First-principles data

1. indium(I) bromide (InBr) [No. 63]: PBE lattice constant a 4.623 Å, lattice constant b 12.655 Å, lattice constant c 4.677 Å; vs lab value: a = 4.46, b = 12.39, c = 4.73 Å (diffraction, on the paper's own axes)
2. rhodochrosite (MnCO3) [R-3c]: r2SCAN+U, Reuss's bound at 300 K bulk modulus 101 GPa; vs lab value: bulk modulus 107 GPa (calcite structure, powder, 300 K, high-pressure energy-dispersive XRD)
3. sodium triborate (NaB3O5) [No. 14]: HSE06+D3 computed band gap 7.2 eV
4. CuAl2-type dimanganese boride: r²SCAN cohesive energy 4.48 eV per atom
5. Cs2CuNbSe4 [Fddd]: r2SCANh computed least direct gap 2.87 eV
6. CsCl-type FeTi: revPBE+D3 spin moment of Ti 0.00 μB, spin moment of Fe 0.00 μB
7. Heusler AlNbNi2: RPBE lattice constant a 6.036 Å; vs lab value: a = 5.976 Å (experimental value quoted from da Rocha et al.)
8. chromium(III) oxide (Cr2O3) [No. 167]: RPBE (remark: the highest of several in any direction) LO phonon at Γ 625 cm⁻¹
9. CaAlSiN3 [Cc], on the r2SCAN structure: r2SCANh computed least direct gap 4.62 eV; vs lab value: CaAlSiN3 (orthorhombic, Cmc21): band gap 4.91 eV
10. spessartine garnet Al2Mn3Si3O12: revPBE elastic constant C33 254 GPa, elastic constant C44 75.1 GPa, elastic constant C66 75.1 GPa; vs lab value: C44 95.2 GPa (spessartite, garnet, single crystal, 298 K, 95 mol% spessartite)
11. 1T-chromium ditelluride: HSEsol Debye temperature 171 K
12. CsTa3O6(SeO3)2 [P-3m1], on the r2SCAN structure: HSE06 with spin-orbit coupling computed least direct gap 4.10 eV
13. monoclinic GeP [C2/m]: BLYP (remark: it relaxed far from the starting structure) formation energy 0.0 eV/atom; vs lab value: formation enthalpy -0.109 eV/atom (298.15 K)
14. YCu [Pm-3m]: PBE volume 21 Å³/atom
15. Heusler GaNbNi2 [No. 225]: vdW-DF-cx lattice constant a 5.924 Å; vs lab value: a = 5.956 Å (experimental value quoted from Waki et al.)
16. Mn4Nb2O9 [P-3c1]: revPBE (remark: in its own antiferromagnetic order) net magnetic moment 0.0 μB/atom
17. CdCl2-type nickel(II) chloride: r2SCANh volume 21 Å³/atom; vs lab value: volume 20.31 Å³/atom (diffraction)
18. spinel cobalt chromite: PBE net magnetic moment 0.0 μB/atom; vs lab value: saturation moment per atom 0.0257 μB (spinel)
19. Eu3Sb4S9 [No. 62]: LDA formation energy -1.1 eV/atom
20. rock-salt barium selenide, using the r2SCAN-rVV10 relaxed structure: evGW0 computed least direct gap 4.01 eV; vs lab value: smallest direct gap 3.66 eV (NaCl type, single crystal, 2 K, direct gap at X point)
21. lanthanum dititanate (La2Ti2O7) [No. 4]: r²SCAN formation energy -3.6 eV/atom
22. AgTlTe2 [No. 119]: revTPSS lattice constant a 3.380 Å, lattice constant c 19.642 Å; vs lab value: a = 3.92, c = 15.22 Å (diffraction)
23. C15 ZrFe2 [Fd-3m]: r2SCAN+D4 lattice constant a 7.085 Å; vs lab value: a = 7.074 Å (C15 Laves, polycrystal, X-ray diffraction)
24. LuNiSi3 [Cmmm]: vdW-DF-cx lattice constant a 3.878 Å, lattice constant b 20.776 Å, lattice constant c 3.863 Å
25. orthorhombic calcium tin oxide: B3LYP computed band gap 4.2 eV; vs lab value: band gap 4.6 eV (powder, diffuse reflectance)
26. filled skutterudite Fe4PrP12: HSEsol volume 13 Å³/atom; vs lab value: volume 14.03 Å³/atom (diffraction)
27. rock-salt barium monoxide: vdW-DF-cx isotropic shear modulus 38.1 GPa, isotropic Young's modulus 98.3 GPa, isotropic Poisson's ratio 0.290, elastic constant C11 140 GPa, elastic constant C12 47.0 GPa, elastic constant C13 47.0 GPa; vs lab value: shear modulus 35.55 GPa (rock salt, single crystal, 298 K, Hill average from single-crystal constants, ultrasonic pulse), Poisson's ratio 0.297 (isotropic average of measured elastic constants), C11 125.7 GPa (single crystal, 293 K, ultrasonic), C12 48.1 GPa (single crystal, 293 K, ultrasonic)
28. rhodium triarsenide (RhAs3) [No. 204]: optB86b-vdW volume 19 Å³/atom; vs lab value: volume 18.86 Å³/atom (diffraction)
29. titanium tin carbide MAX phase: MS2 lattice constant a 3.162 Å, lattice constant c 13.732 Å; vs lab value: a = 3.163, c = 13.675 Å
30. stannite CCoTS: rVV10 formation energy -0.4 eV/atom
31. CaSi2B2O8 [No. 62]: PBEsol static dielectric constant 8; vs lab value: static permittivity 6.74 (by parallel-plate capacitance, on a single crystal)
32. In3Lu5 [No. 193]: r2SCANh volume 27 Å³/atom